First-principles data

At the PBEsol level, Rb<sub>2</sub>Au<sub>2</sub>SeTe (space group Amm2) shows a hole effective mass (harmonic mean over directions) of 0.672 mₑ.
According to rVV10, a neutral La interstitial in LaSAt (space group R-3m) (24-atom cell, from the pure elements) has a formation energy E<sub>f</sub> of 1.10 eV.
According to HSE06, La substituting for Ba in BaSr (space group P63/mmc) (1 in 18) has an average DOS within approximately ±0.4 eV of the Fermi level of 1.283 states/eV per atom.
At the r²SCAN level, copper-site tantalum (TaCu) in delafossite CuAlO<sub>2</sub> (space group R-3m) (x_Ta = 11.1%) shows a calculated maximum bandgap in the neighbourhood of the Fermi energy of 0.528 eV and a calculated E<sub>LUMO</sub> − E<sub>HOMO</sub> of 0.464 eV.
According to r²SCAN, gallium-site germanium (GeGa) in Ti<sub>2</sub>GaN MAX phase (1 out of 8) has a unit-cell edge length a of 2.994 Å, a unit-cell edge length c of 13.25 Å, an average bond length at the dopant site (12 nearest neighbors) of 2.872 Å and a per-atom volume change ΔV/V<sub>0</sub> of -0.268 %.
At the MACE-MPA-0 (machine-learned potential) level, Ca<sub>3</sub>CuN<sub>2</sub>O (space group P4/mmm) shows an E<sub>form</sub> of -1.30 eV per atom.
According to r²SCAN, the neutral arsenic self-interstitial (As<sub>i</sub>) in In<sub>4</sub>Ga<sub>3</sub>PAs<sub>6</sub> (space group P1) (28 atoms/cell) (remark: doubtful) has a total magnetization of the cell of 0.333 μ_B and a highest spin magnetic moment among all atomic sites of 0.080 μ_B.
At the HSE06 level, a (110)-oriented slab of BaVS<sub>3</sub> (roughly 11 Å in thickness, outermost S sites occupied by Te) (remark: doubtful) shows an electron affinity of 4.08 eV.
At the HSE06 level, an isolated sheet of Te<sub>2</sub>As<sub>2</sub>S (remark: doubtful: the k-points may have missed a band edge, or a crossing of bands) shows a VBM depth below vacuum of 5.50 eV.
At the PBEsol level, the (010) surface plane of BaVSn<sub>2</sub>F<sub>8</sub> (space group P-1) (16.5 Å thick layer) shows a surface formation energy of 0.10 J m-2.
According to TM, NiPSe<sub>3</sub> (space group R-3) (remark: not the ground state) has a highest spin magnetic moment among all atomic sites of 1.293 μ_B.
At the HSE06 level, the (100) surface plane of BaRhIrSn<sub>2</sub> (space group I-4m2) (6.7 Å thick layer) (remark: doubtful: it includes the strain energy of another functional's geometry) shows a surface formation energy of 1.06 J m-2.
At the PBEsol level, Hg8N4I3Cl (space group P-3m1) shows a cell volume per atom of 27.3 Å³/atom.
At the HSE06 level, IrAg<sub>2</sub>NiAl<sub>4</sub> (space group Fmm2) shows an average DOS within approximately ±0.4 eV of the Fermi level of 0.204 states/eV per atom.
According to HSE06, tin-site phosphorus (PSn) in Sr<sub>2</sub>SnO<sub>4</sub> (space group P4<sub>2</sub>/ncm) (1 out of 4) has a calculated maximum bandgap in the neighbourhood of the Fermi energy of 2.680 eV and a calculated E<sub>LUMO</sub> − E<sub>HOMO</sub> of 0.000 eV. Experiment gives undoped Sr2SnO4 (Cmce) an optical gap of 4.6 eV (roughly, at an unstated temperature, by optical absorption).
At the HSE06 level, nitrogen-site oxygen (ON) (site 2 of 3) in Nb<sub>6</sub>CN<sub>5</sub> (space group P-6m2) (1 out of 20) shows an energy of substitution of -1.49 eV.
At the HSE06 level, phosphorus-site germanium (GeP) (site 1 of 2) in SnPSe<sub>3</sub> (space group Pc) (1 out of 8) (remark: doubtful: this method may have relaxed the cell to another structure than the given one) shows a calculated maximum bandgap in the neighbourhood of the Fermi energy of 2.152 eV and a calculated E<sub>LUMO</sub> − E<sub>HOMO</sub> of 0.000 eV. Experimentally, undoped SnPSe3 (Pc) has a band gap of 2.0 eV (77 K).
At the HSE06 level, a neutral hydrogen interstitial (H<sub>i</sub>) in V<sub>5</sub>Ga<sub>3</sub> (space group I-4m2) (V-rich limit, 32-atom supercell) (remark: doubtful: it includes the strain energy of another functional's geometry) shows a formation energy E<sub>f</sub> of 0.30 eV.
At the LDA level, the (10-10) surface plane of SrPb<sub>2</sub>Te<sub>3</sub> (space group P-3m1) (11.9 Å thick layer) (remark: doubtful: it includes the strain energy of another functional's geometry) shows a surface formation energy of 0.63 J m-2.
According to HSE06, Ga2AlP2Sb (space group Fmmm) has an average DOS within approximately ±0.4 eV of the Fermi level of 0.376 states/eV per atom.
According to r²SCAN, the (11-20) surface plane of Ga<sub>3</sub>AlP<sub>3</sub>Sb (space group R3m) (4.0 Å thick layer) has an electron affinity of 3.62 eV.
At the HSE06 level, a neutral copper vacancy (VCu) (next to 4 Ag and 7 Cu) in Ag<sub>2</sub>Cu<sub>7</sub> (space group C2/m) (Ag-rich limit, 27-atom supercell) (remark: doubtful: it includes the strain energy of another functional's geometry) shows a formation energy E<sub>f</sub> of 0.73 eV.
According to HSE06, the (100) surface of GaAlAsSb (space group Pmm2) (14.6 Å film) has a surface formation energy of 0.64 J m-2.
According to r²SCAN, the (11-20) surface plane of Ti<sub>2</sub>GaC (space group R-3m) (6.1 Å thick layer) has a calculated band gap of 0.00 eV.